First-principles data

GaLuO3 in R32 was studied in PBE, where its a-axis length equals 5.390 angstrom, its lattice parameter c equals 14.42 angstrom, its ρ equals 8.036 g/cm3 and its mean NN distance equals 2.079 angstrom. Measurements on GaLuO3 (phase not stated) find a density of 8.8 g/cm³.

Within PBE, Sc2GaN3 in P-3m1 (-0.75% biaxial strain in the (0001) plane) is found to have an a-axis length of 3.137 angstrom, a lattice parameter c of 7.613 angstrom, a ρ of 5.160 g/cm3, a mean NN distance of 2.201 angstrom, a shortest Sc–neighbor distance in the first coordination shell of 2.222 angstrom and a distance from scandium to the furthest atom in its first coordination sphere of 2.241 angstrom.

Co2NiSi6 in P-3m1 was studied in PBEsol, where its a-axis length equals 3.759 angstrom, its lattice parameter c equals 9.266 angstrom, its ρ equals 5.054 g/cm3, its mean NN distance equals 2.285 angstrom, its shortest Ni–neighbor distance in the first coordination shell equals 2.318 angstrom and its distance from nickel to the furthest atom in its first coordination sphere equals 2.359 angstrom.

Cd5HgSe6 in Cm was studied in PBEsol, where its a-axis length equals 15.94 angstrom, its lattice parameter b equals 4.317 angstrom, its lattice parameter c equals 10.27 angstrom, its ρ equals 6.029 g/cm3, its mean NN distance equals 2.638 angstrom and its lattice parameter β (conventional cell) equals 105.4 °.

Within PBE, LaBiAl2O6 in R32 (+1.5% biaxial strain in the (0001) plane) is found to have an a-axis length of 5.494 angstrom, a lattice parameter c of 13.05 angstrom, a ρ of 7.271 g/cm3, a mean NN distance of 2.045 angstrom, a shortest O–neighbor distance in the first coordination shell of 1.939 angstrom and a distance from oxygen to the furthest atom in its first coordination sphere of 1.953 angstrom.

2H-tin disulfide (+0.5% biaxial strain in the (0001) plane) was studied in PBE+D3(BJ), where its a-axis length equals 3.689 angstrom, its lattice parameter c equals 5.750 angstrom, its ρ equals 4.481 g/cm3, its mean NN distance equals 2.589 angstrom, its shortest Sn–neighbor distance in the first coordination shell equals 2.589 angstrom and its distance from tin to the furthest atom in its first coordination sphere equals 2.589 angstrom. Experiment gives unstrained SnS2 (P-3m1) a = 3.649 Å (powder X-ray diffraction). Experiment gives unstrained SnS2 (hexagonal, P-3m1) a density of 4.5 g/cm³.

lead bromide (PbBr2) in P4_2/mnm (-0.5% biaxial strain in the (001) plane) was studied in PBEsol, where its a-axis length equals 7.015 angstrom, its lattice parameter c equals 4.545 angstrom, its ρ equals 5.450 g/cm3, its mean NN distance equals 2.992 angstrom, its shortest Br–neighbor distance in the first coordination shell equals 2.992 angstrom and its distance from bromine to the furthest atom in its first coordination sphere equals 3.006 angstrom. As measured, unstrained PbBr2 (Pnma) has a density of 6.667 g/cm³.

ZrMoN2 in R-3m was studied in PBE, where its a-axis length equals 3.197 angstrom, its lattice parameter c equals 15.03 angstrom, its ρ equals 8.059 g/cm3 and its mean NN distance equals 2.227 angstrom.

Within PBE, ZrSiO4 in F-43m (remark: doubtful) is found to have an a-axis length of 8.293 angstrom and a mean Zr-site bond distance (CN = 4) of 1.947 angstrom.

Ga2NP in R3m (at 12 GPa) was studied in PBE, where its a-axis length equals 3.436 angstrom, its lattice parameter c equals 17.21 angstrom, its ρ equals 5.221 g/cm3, its mean NN distance equals 2.033 angstrom, its shortest P–neighbor distance in the first coordination shell equals 2.216 angstrom and its distance from phosphorus to the furthest atom in its first coordination sphere equals 2.292 angstrom.

Within PBE, w-indium nitride (-1.2% biaxial strain in the (0001) plane) is found to have an a-axis length of 3.540 angstrom, a lattice parameter c of 5.841 angstrom, a ρ of 6.751 g/cm3, a mean NN distance of 2.171 angstrom, a shortest In–neighbor distance in the first coordination shell of 2.171 angstrom and a distance from indium to the furthest atom in its first coordination sphere of 2.187 angstrom. When unstrained InN (P63mc) is measured, a = 3.545 Å (300 K). When unstrained InN (wurtzite, P63mc) is measured, the density is 6.88 g/cm³ (300 K).

Within PBEsol, MoP in P-6m2 is found to have an a-axis length of 3.211 angstrom, a lattice parameter c of 3.173 angstrom, a ρ of 7.440 g/cm3, a mean NN distance of 2.440 angstrom and a shortest Mo nearest-neighbor distance of 2.440 angstrom. When it is measured, a = 3.23 Å (hP2) and the density is 7.34 g/cm³ (hexagonal, 298 K).

Sn3Ta3C4Ge2 in P3m1 was studied in rev-vdW-DF2, where its a-axis length equals 3.394 angstrom, its lattice parameter c equals 21.84 angstrom, its ρ equals 8.326 g/cm3 and its mean NN distance equals 2.213 angstrom.

Within r2SCAN, SbB2As3 in Cmc2_1 (at 16 GPa) is found to have an a-axis length of 3.124 angstrom, a lattice parameter b of 22.31 angstrom, a lattice parameter c of 5.461 angstrom, a ρ of 6.425 g/cm3, a mean NN distance of 2.080 angstrom and a mean Sb-site bond distance (CN = 4) of 2.824 angstrom.

Within PBE, ZrTaCSi in R3m is found to have an a-axis length of 3.226 angstrom, a lattice parameter c of 20.13 angstrom, a ρ of 8.575 g/cm3 and a mean NN distance of 2.356 angstrom.

RbYCdN2 in P222 (-1.2% biaxial strain in the (100) plane) was studied in PBEsol, where its a-axis length equals 5.905 angstrom, its lattice parameter b equals 6.046 angstrom, its lattice parameter c equals 6.600 angstrom, its ρ equals 4.437 g/cm3, its mean NN distance equals 2.460 angstrom and its shortest Cd–neighbor distance in the first coordination shell equals 2.364 angstrom.